{"formula": "SiSe₂", "sg": "I4̄2d", "xc": "HSE06 hybrid DFT", "calculated E_gap [eV]": 3.40, "experiment": "SiSe2 (phase not stated): band gap = 2.4 eV"}
{"formula": "Si₄GeC₃", "sg": "P4̄3m", "case": "substitutional antimony impurity at the silicon site (SbSi), 1 out of 16", "xc": "DFT (PBEsol)", "remark": "doubtful", "substitution energy [eV]": 1.88}
{"formula": "K5SrCaP3", "sg": "I-4m2", "xc": "DFT (PBE)", "volumetric mass density [g/cc]": 2.082, "mean distance to the closest neighbouring atom [Å]": 3.278, "cell parameter a [Å]": 5.257, "c-axis lattice parameter [Å]": 24.02, "average distance from Ca to its 4 nearest neighbors [Å]": 3.028, "average distance from Sr to its 4 nearest neighbors [Å]": 3.028}
{"formula": "TiAl2", "sg": "Cmcm", "case": "(001) surface, 9.4 Å film", "xc": "DFT (PBEsol)", "N(E) within ~0.2 eV of EF [states/eV per atom]": 0.807}
{"formula": "YAlN2", "sg": "P3m1", "case": "C substituting for N (site 6 of 6), 16.7% C", "xc": "MS2", "total magnetization of the cell [Bohr magnetons]": 1, "largest single-site spin moment (m_max) [Bohr magnetons]": 0.205}
{"formula": "Sr₂SnTiO₆", "sg": "Fm3̄m", "xc": "HSEsol", "calculated E_gap [eV]": 4.62}
{"formula": "Bi₂FeAlO₆", "sg": "R3", "case": "substitutional tin impurity at the bismuth site (SnBi) (site 1 of 2), 1 out of 8", "xc": "DFT (PBEsol)", "remark": "not the ground state", "total magnetization of the cell [Bohr magnetons]": 19, "largest single-site spin moment (m_max) [Bohr magnetons]": 3.882}
{"formula": "RuAl₂", "sg": "I4/mmm", "case": "(100)-oriented surface, film 9.4 angstroms in thickness", "xc": "HSE06 hybrid DFT", "calculated E_gap [eV]": 0.00, "experiment": "bulk RuAl2 (Fddd): band gap = 0.3 eV (polycrystal, 95% dense, Arrhenius fit of resistivity above 500 K)"}
{"formula": "Ga₄PAs₂Sb", "sg": "P4̄2m", "xc": "GFN1-xTB (tight binding)", "C44 [GPa]": 34.61, "ν (Hill average)": 0.297, "empirically estimated Vickers hardness [GPa]": 4.217, "longitudinal acoustic velocity (polycrystalline average) [km/s]": 4.462, "polycrystalline shear wave velocity [km/s]": 2.396, "Debye temperature ΘD from the average sound velocity [K]": 273.1}
{"formula": "Mg2PtSi", "sg": "P63/mmc", "xc": "DFT (PBEsol)", "E_form [eV per atom]": -0.65}
{"formula": "Co₃NiSi₈", "sg": "Cmmm", "case": "neutral cobalt self-interstitial (Coᵢ), relative to the pure elements, supercell of 24 atoms", "xc": "r2SCAN meta-GGA", "remark": "doubtful: it includes the strain energy of another functional's geometry", "formation energy E_f [eV]": 0.25}
{"formula": "SnGeBi₄Te₈", "sg": "Cm", "case": "isolated sheet, 1-layer", "xc": "rev-vdW-DF2", "E_form [eV per atom]": -0.15}